Calculated properties

At the PBEsol level, tetragonal Fe$_{3}$Co$_{4}$ [I4/mmm, tetragonal] shows an E$_{form}$ of 0.0 eV atom⁻¹.
According to r2SCAN+D3(BJ), a two-dimensional crystal of tetragonal Ti$_{3}$Te$_{2}$ [I4/mmm, tetragonal] (1 layer thick) has an E$_{form}$ of -0.5 eV atom⁻¹.
At the HSE06 level, trigonal Zn$_{3}$S$_{2}$Te [P3m1, trigonal] shows an E$_{form}$ of -0.8 eV atom⁻¹.
According to PBEsol, triclinic Na$_{4}$MoN$_{2}$O$_{2}$ [P$\bar{1}$, triclinic] has an E$_{form}$ of -1.1 eV atom⁻¹.
At the r2SCAN level, orthorhombic Nb$_{5}$Ge [Cmmm, orthorhombic] shows an E$_{form}$ of -0.2 eV atom⁻¹.
At the PET-OMat-S (machine-learned potential) level, cubic PtCuAl [F$\bar{4}$3m, cubic] shows an E$_{form}$ of -0.4 eV atom⁻¹.
According to r2SCAN+SOC, Hf3P [I-4] (remark: doubtful: it includes the strain energy of another functional's geometry) has an E$_{form}$ of -0.8 eV atom⁻¹.
According to PET-OMat-S (machine-learned potential), Cd6Te4SSe [Cm] has an E$_{form}$ of -0.5 eV atom⁻¹.
According to SevenNet-l3i5 (machine-learned potential), Co2Ag2Cu [R3m] has an E$_{form}$ of 0.3 eV atom⁻¹.
At the PBEsol level, Co2PdNiGe8 [C2] shows an E$_{form}$ of -0.2 eV atom⁻¹.
According to LDA, CaMgO4 [P21/c] (remark: doubtful: it includes the strain energy of another functional's geometry) has an E$_{form}$ of -2.1 eV atom⁻¹.
Experimentally, LiPF6 (R-3) has a formation enthalpy of -2296 kJ/mol (298.15 K). At the r2SCAN level, cubic lithium hexafluorophosphate (LiPF$_{6}$) [Fm$\bar{3}$m, cubic] shows an E$_{form}$ of -2.9 eV atom⁻¹.
At the LAK level, orthorhombic PbCdSn$_{2}$Se$_{4}$ [Cccm, orthorhombic] (remark: doubtful: it includes the strain energy of another functional's geometry) shows an E$_{form}$ of -0.5 eV atom⁻¹.
According to SevenNet-0 (machine-learned potential), monoclinic Co$_{3}$NiCu$_{6}$ [C2, monoclinic] has an E$_{form}$ of 0.1 eV atom⁻¹.
At the PBEsol level, monoclinic Cs$_{4}$Pd$_{2}$TeSe$_{3}$ [Pm, monoclinic] shows an E$_{form}$ of -0.9 eV atom⁻¹.
At the r2SCAN level, tetragonal ordered Sr$_{0.5}$Ca$_{0.5}$Te$_{2}$ [P4/nbm, tetragonal] shows an E$_{form}$ of -1.3 eV atom⁻¹.
According to MACE-MPA-0 (machine-learned potential), NbCoCuIn [F-43m] has an E$_{form}$ of 0.0 eV atom⁻¹.
According to PBEsol, tetragonal MgPt$_{5}$Ag$_{2}$ [I4/mmm, tetragonal] has an E$_{form}$ of -0.3 eV atom⁻¹.
According to r2SCAN+rVV10, Ni5Al [P-62m] (remark: doubtful: it includes the strain energy of another functional's geometry) has an E$_{form}$ of -0.2 eV atom⁻¹.
According to r2SCAN+rVV10, tetragonal NaTlO$_{2}$ [I4$_{1}$/amd, tetragonal] has an E$_{form}$ of -1.3 eV atom⁻¹.
According to HSE06, Sc5Bi4Te [I4/m] (remark: doubtful: it includes the strain energy of another functional's geometry) has an E$_{form}$ of -1.0 eV atom⁻¹.
At the LAK level, tetragonal WMo$_{2}$Al [P4$_{2}$/mmc, tetragonal] (remark: doubtful: it includes the strain energy of another functional's geometry) shows an E$_{form}$ of -0.2 eV atom⁻¹.
According to r2SCAN+rVV10, orthorhombic CrRh [Cmmm, orthorhombic] has an E$_{form}$ of 0.1 eV atom⁻¹.
At the TM level, orthorhombic V$_{2}$Al$_{3}$ [Cmcm, orthorhombic] (remark: doubtful: it includes the strain energy of another functional's geometry) shows an E$_{form}$ of -0.1 eV atom⁻¹.